Calculated properties

- Au3Cd (Fm-3m): PET-OMat-S (machine-learned potential) (remark: without LO-TO splitting) highest Γ-point phonon frequency 121 cm⁻¹
- AlBN2 (P-4m2), -2.4% biaxial strain in the (001) plane: DFT-LDA unit-cell parameter a 2.710 Å, cell parameter along the c axis 4.165 Å, crystallographic density Dx 3.572 g/cm^3, average nearest-neighbor distance 1.661 Å, minimum first-shell coordination distance d_min of Al 1.821 Å, distance from Al to its farthest first-shell neighbor 1.821 Å
- cubic Li2MgPb (No. 225): DFT-LDA average volume per atom 18.2 Å³/atom; vs measured: volume 19.49 Å³/atom (diffraction)
- Pb5SSe4 (Immm): r2SCAN meta-GGA (remark: doubtful) effective mass of electrons 0.16 mₑ